DFT results

Compound, Symmetry, Functional, Remark, Volume [Å³/atom], observed
Si4C3Sn, "R3m, no. 160", PET-OMat-S (machine-learned potential), -, 14, -
V-Cr-W compound VCr5W2, "C2, no. 5", DFT (PBEsol), doubtful: it relaxed to a cell whose proportions differ from the given one's by over 8%, 13, -
Ba2CaF6 (barium calcium fluoride), "Immm, no. 71", hybrid DFT (HSE06), -, 18, -
Ti-Ni-Al compound TiNiAl2, "Cmcm, no. 63", DFT (PBEsol), -, 14, -
Cr-Ir compound CrIr8, "I4/mmm, no. 139", SevenNet-0 (machine-learned potential), -, 14, -
Na2MgCoF6 (sodium magnesium cobalt fluoride), "R3, no. 146", MACE-MPA-0 (machine-learned potential), -, 12, -
Mg-Fe-Ir compound MgFeIr2, "Fm-3m, no. 225", DFT (PBEsol), -, 14, -
Pd7InSb2 (palladium indium antimonide), "I4/mmm, no. 139", DFT (r2SCAN), -, 18, -
Cu3AgCd2Ge2Se4Te4, "P1, no. 1", PET-MAD-S 1.6+D3(BJ) (machine-learned potential), -, 26, -
Y2ScAlO6, R-3, MACE-MPA-0 (machine-learned potential), -, 12, -
BaZnIn, C2/m, DFT (PBEsol), -, 28, -
AlSiS3, "P-31m, no. 162", DFT-LDA, -, 19, -
BaMnP2S8, "P-3, no. 147", DFT (r2SCAN), -, 22, -
HfO2, Pbcn, hybrid DFT (HSE06), -, 12, HfO2 (P21/c): volume = 11.53 Å³/atom (diffraction)
Zr6NO2, Pnnm, DFT (r2SCAN), -, 16, -
TiTa4Mo5, P4/mmm, DFT (PBEsol), -, 16, -